DFT results

Q: What does DFT (LDA) give for trigonal LaScO3 (lanthanum scandium oxide) (P3m1) (P = 12 GPa)?
A: The calculated band gap is 3.61 eV.
Experimentally, LaScO3 (Pnma) at ambient pressure has a band gap of 6.0 eV (onset of optical conductivity).

Q: What does DFT-PBEsol give for monoclinic ordered Ge0.25Si0.75O2 (C2/m) ((100) in-plane biaxial strain of -1%)?
A: The calculated band gap is 4.05 eV.

Q: What does WC give for a sheet of GaTe (+1.5% biaxial strain in its plane)?
A: The calculated band gap is 1.24 eV.

Q: What does DFT-PBEsol give for orthorhombic AgNbO3 (silver niobium oxide) (Cmcm)?
A: The calculated band gap is 0.86 eV.
In the lab, AgNbO3 (phase not stated) shows a band gap of 2.8 eV (approximate).

Q: What does DFT-PBEsol give for rhombohedral Li2TaNbO6 (lithium tantalum niobium oxide) (R3) ((0001) in-plane biaxial strain of +1.6%)?
A: The calculated band gap is 3.46 eV.

Q: What does DFT-PBEsol give for orthorhombic intermetallic Fe2CoNi (Pmmm) (ε = +1% along [010], all other strain components zero)?
A: The calculated band gap is 0.00 eV.

Task: estimate the PBE0@PBE result for a two-dimensional crystal of ordered W0.5Mo0.5S2 (biaxially strained in plane by -1%).
Answer: calculated band gap 3.12 eV

Q: What does DFT-HSE06 give for tetragonal ZrTi3NbN5 (zirconium titanium niobium nitride) (I4mm)?
A: The calculated band gap is 0.00 eV.